| Crystal | Space group | Case | Functional | Remark | Result | experiment |
|---|---|---|---|---|---|---|
| GaCuNiRu | No. 216 | - | vdW-DF2 | - | average DOS within approximately ±0.2 eV of the Fermi level 1.122 states/eV per atom; Fermi velocity averaged over the Fermi surface 2.592 10⁵ m/s; polarization-averaged intraband plasma energy 4.514 eV; bulk resistivity × MFP, directional mean 7.559 10⁻¹⁶ Ω m² | - |
| SnTi$_2$ | No. 194 | - | MS2 | - | calculated band gap 0.0 eV | - |
| LuSeF | No. 129 | - | r2SCAN+D3(BJ) | - | orientationally averaged electronic relative permittivity ε$_r$,∞ 6.266; direction-averaged n(0) 2.503 | - |
| Sc$_2$SiGe | No. 6 | - | mBEEF | - | average DOS within approximately ±0.4 eV of the Fermi level 0.484 states/eV per atom | - |
| BiAuS$_2$ | No. 166 | - | WC | - | E$_{form}$ -0.2 eV atom⁻¹ | - |
| W4Rh | I4/m | - | r2SCAN+SOC | - | average DOS within approximately ±0.2 eV of the Fermi level 0.981 states/eV per atom | - |
| HfSc$_2$N | No. 71 | (001)-plane biaxial strain: -2.4% | PET-OMat-S (machine-learned potential) | - | strain energy 18.69 meV per atom; average in-plane stress (tensile positive) -7.178 GPa | - |
| N | No. 194 | - | HSE06+D3 | without LO-TO splitting | highest optical phonon frequency at Γ 2556 cm-1 | N2 (Pa-3): highest zone-centre phonon 2328 cm⁻¹ (Raman) |
| Zn$_4$BeS$_5$ | No. 119 | - | HISS | - | atomic volume 18 Å³/atom | - |
| Al$_2$MnV | No. 216 | - | HISS | - | lowest ω$_{opt}$(Γ) (< 0 if imaginary) 136.6 cm-1 | - |
| Zn$_2$Y$_3$Si | No. 123 | - | rev-vdW-DF2 | - | average DOS within approximately ±0.2 eV of the Fermi level 0.691 states/eV per atom | - |
| In$_5$PBi$_2$Sb$_2$ | No. 160 | - | PBEsol | - | modulus of rigidity (Hill average) 17.32 GPa; modulus of elasticity (Hill average) 45.68 GPa; elastic tensor component C$_{11}$ 67.22 GPa; elastic tensor component C$_{12}$ 31.75 GPa; elastic tensor component C$_{13}$ 26.14 GPa; elastic tensor component C$_{33}$ 75.16 GPa | - |
| MnP-type PdSi | - | -3.6% biaxial strain parallel to (100), zero out-of-plane strain | HSE06 | without LO-TO splitting | highest optical phonon frequency at Γ 430 cm-1 | - |
| In$_4$Se$_3$S | No. 8 | - | HSE06+D3(BJ) | - | electron effective mass m* 0.13 m_0 | - |
| CdPb$_4$STe$_4$ | No. 160 | - | PBEsol | - | atomic volume 30 Å³/atom | - |
| ZnNiLa$_2$ | No. 38 | (001)-plane biaxial strain: -1.5% | AM05 | - | average DOS within approximately ±0.2 eV of the Fermi level 1.109 states/eV per atom; Fermi velocity averaged over the Fermi surface 2.447 10⁵ m/s; strain energy 2.087 meV per atom; average in-plane stress (tensile positive) -0.862 GPa | - |
| Mg$_3$BN$_3$ | No. 194 | (0001)-plane biaxial strain: -2% | PBEsol | - | lowest ω$_{opt}$(Γ) (< 0 if imaginary) 49.25 cm-1 | - |
| AlGaN$_2$ | No. 166 | uniaxial strain ε = +1.5% along [0001] | B1WC | - | calculated band gap 3.1 eV | - |
| MgS | P63mc | - | OFR2 | - | calculated band gap 3.7 eV | - |
| Ti$_2$Hf$_2$CN | No. 6 | - | HSE06 | doubtful: it includes the strain energy of another functional's geometry | E$_{form}$ -1.0 eV atom⁻¹ | - |
| InPtTi$_2$ | No. 123 | - | SevenNet-l3i5 (machine-learned potential) | without LO-TO splitting | highest optical phonon frequency at Γ 230 cm-1 | - |
| CaSrBa$_3$O$_5$ | No. 8 | - | r2SCAN | - | E$_{form}$ -2.8 eV atom⁻¹ | - |
| Al$_5$N$_2$P$_3$ | No. 160 | - | PBEsol | without LO-TO splitting | highest optical phonon frequency at Γ 701 cm-1 | - |
| Sb$_3$AlNAs$_3$ | No. 8 | (001)-plane biaxial strain: -1.5% | r2SCAN | doubtful: it relaxed to a cell whose proportions differ from the given one's by over 8% | atomic volume 25 Å³/atom | - |